## SiGe2P4 (P21/m)
PET-MAD-S 1.6 (machine-learned potential) results
volume: 23.0 Å³ per atom

## MgCd$_2$Hg$_3$Se$_6$ (P3m1)
SevenNet-l3i5 (machine-learned potential) results
lowest optical phonon at the zone centre (negative if imaginary): 17.12 cm⁻¹

## La$_2$ScAlO$_6$ (R$\bar{3}$)
MACE-MPA-0 (machine-learned potential) results
elastic constant C44: 56.69 GPa
Poisson's ratio (Hill average): 0.324
longitudinal speed of sound in a polycrystal: 6.638 km/s
transverse speed of sound in a polycrystal: 3.391 km/s
elastic Debye temperature: 490.7 K

## alpha-trisilicon tetranitride, -1.5% (11$\bar{2}$0) biaxial strain
PBEsol results
volume: 10.3 Å³ per atom
expt.: unstrained Si3N4 (P31c): volume 10.49 Å³/atom (diffraction)

## alpha-molybdenum digermanide, -3% (001) biaxial strain
PBEsol results
longest distance from Mo to its first shell of neighbours: 2.907 Å
strain normal to the (001) plane: 1.760 %

## Pt$_2$NiCu$_9$ (P4/mmm), -3% (110) biaxial strain
r²SCAN results
energy relative to the unstrained cell: 20.84 meV/atom
mean in-plane stress, positive in tension: -8.857 GPa

## cubic germanium monotelluride (Fm$\bar{3}$m)
PBEsol results
density: 6.488 g/cm³
mean distance to the nearest neighbour: 2.948 Å
lattice constant a: 5.896 Å
mean distance from the Te site to its 6 nearest neighbours: 2.948 Å
expt.: density 6.19 g/cm³ (β, cubic), a = 6.01 Å (rocksalt)

## WMoO$_6$ (P4/n), under uniaxial strain of -2.25% in the [100] direction
PBE results
volume: 14.0 Å³ per atom

## GaAlN$_2$ (R$\bar{3}$m), -1% (0001) biaxial strain
PET-MAD-S 1.6 (machine-learned potential) results
volume: 8.6 Å³ per atom

## W$_2$SSe$_3$ (P3m1), -3.6% (0001) biaxial strain
HSE06@PBE results
calculated smallest direct gap: 2.106 eV

## CdSnS$_2$ (R3m)
rev-vdW-DF2 results
hole mass (harmonic mean over directions): 0.849 m_e

## Ga$_3$InSb$_4$ (R3m)
WC results
volume: 30.6 Å³ per atom

## TaMoSe$_4$ (Cm)
PBE+D3(BJ) results
calculated band gap: 0.00 eV

## titanium digermanide (Immm)
optB88-vdW results
formation energy: -0.16 eV per atom

## tetragonal BaTiO3 (P4mm), +1% biaxial strain in the (001) plane
CHGNet 0.3.0+D3(BJ) (machine-learned potential) results
energy relative to the unstrained cell: 2.052 meV/atom
mean in-plane stress, positive in tension: 2.510 GPa

## Nb$_3$WS$_8$ (Cmmm), under 6 GPa pressure
PBEsol results
density of states within about 0.4 eV of the Fermi level: 0.535 states/eV per atom

## zirconium(IV) selenide, atomically thin sheet
PW91 results
remark: without LO-TO splitting
highest zone-center phonon frequency: 249 cm⁻¹

## TiTaCN (P4/mmm)
PBEsol results
volume: 10.2 Å³ per atom

## AlSiGeTaO$_8$ (I$\bar{4}$m2), +1% (001) biaxial strain
LDA results
energy relative to the unstrained cell: 2.536 meV/atom
mean in-plane stress, positive in tension: 4.426 GPa

## half-Heusler MnPtSb
PBEsol results
remark: without LO-TO splitting
highest zone-center phonon frequency: 181 cm⁻¹

## Ga$_5$Al$_5$C$_6$N$_2$ (P3m1), strained +5.4% in shear between [11$\bar{2}$0] and [1$\bar{1}$00]
PBEsol results
mean distance to the nearest neighbour: 1.940 Å
shortest distance from C to its first shell of neighbours: 1.890 Å
longest distance from C to its first shell of neighbours: 2.335 Å

## LaMnSi$_2$ (P4/mmm)
MACE-MPA-0 (machine-learned potential) results
volume: 17.1 Å³ per atom
expt.: LaMnSi2 (Cmcm): volume 18.86 Å³/atom (293 K, diffraction)

## LiNbO$_2$S (Cc), +1.5% (001) biaxial strain
HSE06@PBE results
calculated band gap: 1.76 eV

## ZrTaCo$_6$Al$_4$ (Pmm2)
r²SCAN results
net magnetic moment: 0.29 μB per atom